* PdMgTe4 in P2_1/c, +0.5% biaxial strain in the (010) plane: PET-MAD-S 1.6 (machine-learned potential) volume per atom 27.6 Å3/atom
* HfSTe in R3m: PET-OMAD-S (machine-learned potential) E_form -1.08 eV atom⁻¹
* AlInPAs in R3m: GFN1-xTB (tight binding) volume per atom 23.6 Å3/atom
* Al3In3P5As in Pmm2: WC orientationally averaged effective hole mass (harmonic average) 0.252 mₑ
* alpha-germanium selenide in Pnma: DFT (LDA) Voigt–Reuss–Hill shear modulus 23.54 GPa, Young's modulus E in the Hill approximation 58.76 GPa, polycrystalline Poisson's ratio ν (Hill average) 0.248
* GeO2 (germanium dioxide) in I4_1/amd, on the lattice of TiO2: GW (G0W0@PBE) calculated direct gap Eg,dir 3.708 eV; vs measured: unstrained GeO2 (rutile, P42/mnm): optical gap = 5.35 eV (direct-allowed transition)
* ZnLa in Pm-3m: DFT (LDA) volume per atom 24.1 Å3/atom; vs measured: volume = 26.37 Å³/atom (diffraction)
* ordered In0.75Ga0.25Se in P3m1, -1% uniaxial strain along [0001]: PBE0@PBE calculated Eg 1.55 eV
* TaNb2WO8 in Cmm2: RPBE DOS within ~0.4 eV of EF 0.405 states/eV per atom
* MnSiS3, freestanding sheet: PET-OMat-S (machine-learned potential) (remark: doubtful: it includes the strain energy of another functional's geometry) E_form -0.44 eV atom⁻¹
* Al2Ir in P4/mmm, +3% biaxial strain in the (001) plane: DFT-r2SCAN DOS within ~0.2 eV of EF 0.279 states/eV per atom, mean Fermi speed 9.186 10⁵ m/s
* BAl5N6 in R3: DFT-PBEsol E_form -1.30 eV atom⁻¹
* PbZnTi4C2 in P-6m2, -3% uniaxial strain along [11-20]: MACE-MPA-0 (machine-learned potential) strain energy per atom 8.897 meV per atom, uniaxial stress σ (positive in tension) -6.507 GPa
* Cd4Hg2S3Se3 in P3m1: Stillinger-Weber (force field) volume per atom 26.3 Å3/atom
* Zn3Hg2CdSe6 in Cm: PBE+D3 E_form -0.48 eV atom⁻¹
* ordered In0.5Ga0.5Se, freestanding sheet: DFT-HSE06 calculated direct gap Eg,dir 2.674 eV
* trigonal selenium, +0.8% biaxial strain in the (10-10) plane: PBE+D3(BJ) lowest zone-centre optic mode frequency (negative when imaginary) 125.4 cm-1
* ordered TiSi0.875Ge0.125 in P2/m: PET-OMAD-S (machine-learned potential) (remark: doubtful; without LO-TO splitting) ω_max(Γ) 375 cm-1
* W4NbC5 in P-6m2: DFT-PBE volume per atom 10.6 Å3/atom
* Si5C3Ge2 in P3m1: DFT-PBEsol volume per atom 13.5 Å3/atom
* BaTiO3 in Amm2, +3% uniaxial strain along [010], other dimensions held: rigid-ion Morse (force field) (remark: doubtful; without LO-TO splitting) ω_max(Γ) 634 cm-1; vs measured: unstrained BaTiO3 (Amm2): highest zone-centre phonon = 532 cm⁻¹ (Raman scattering)
* PtGe2Se3 in Immm: DFT-r2SCAN (remark: doubtful: it includes the strain energy of another functional's geometry) E_form -0.09 eV atom⁻¹
* Mg in Im-3m: AM05 (remark: doubtful) mean Fermi speed 11.32 10⁵ m/s
* Fe3Co3S8 in R-3m, +1.5% biaxial strain in the (0001) plane: DFT-PBE volume per atom 14.8 Å3/atom